pyrochlore Yb2Ti2O7 / r²SCAN0 / calculated band gap: 5.60 eV
SnGeS3 (P21/c), on the r2SCAN+rVV10 structure / G0W0@r²SCAN / calculated band gap: 2.56 eV [expt.: band gap = 2.23 eV]
lithium zinc tin selenide (Li2ZnSnSe4) (Pc), r²SCAN-relaxed geometry / PBEsol-1/2 / calculated band gap: 2.44 eV [expt.: band gap = 2.0 eV (monoclinic)]
nickel tungsten oxide (NiWO4) (P2/c), using the r2SCAN+U-optimized structure / TASK / calculated band gap: 2.06 eV [expt.: band gap = 2.97 eV (wolframite)]
t-Te, structure from r2SCAN with the rVV10 vdW correction / evGW0 / calculated band gap: 0.55 eV [expt.: band gap = 0.33 eV]
lawsonite (CaAl2Si2O7(OH)2·H2O) (Cmcm) / HSEsol / calculated band gap: 7.22 eV
Ba3Er2P4S16 (Pbcn), on the r2SCAN structure / LC-ωPBE (remark: 4f levels left out) / calculated band gap: 8.53 eV
barium erbium zinc oxide (BaEr2ZnO5) (Pnma) / DFT-LDA (remark: 4f levels left out) / calculated band gap: 3.11 eV
Pb2O3 (P21/c) / r²SCAN+D4 / calculated band gap: 1.43 eV
barium manganese arsenide (BaMn2As2) (I4/mmm) / r²SCANh / calculated band gap: 1.18 eV [expt.: band gap = 0.86 eV (single crystal, infrared transmission)]
perovskite KZnF3 (Pm-3m) / PBE0 / calculated band gap: 7.04 eV
beta-KBiSe2 / HSE06 hybrid DFT / calculated band gap: 1.71 eV [expt.: band gap = 1.09 eV (powder, diffuse reflectance)]
NaBrO3 (P2_13) / r²SCAN0 / calculated band gap: 7.68 eV [expt.: optical gap = 4.85 eV (single crystal, fundamental absorption, indirect transitions, optical absorption)]
bunsenite (NiO), using the r2SCAN+U-optimized structure / HISS / calculated band gap: 5.66 eV [expt.: band gap = 3.7 eV (rock salt)]
cesium erbium zinc selenide (CsErZnSe3) (Cmcm), structure from r2SCAN with the rVV10 vdW correction / LC-ωPBE (remark: 4f levels left out) / calculated band gap: 7.68 eV [expt.: optical gap = 2.56 eV (for the face normal to the 10.9 Å axis, at an unstated temperature, by optical absorption, on a single crystal)]
frankdicksonite (BaF2) / HSE06 hybrid DFT / calculated band gap: 8.72 eV [expt.: band gap = 10.59 eV (fluorite, low temperature)]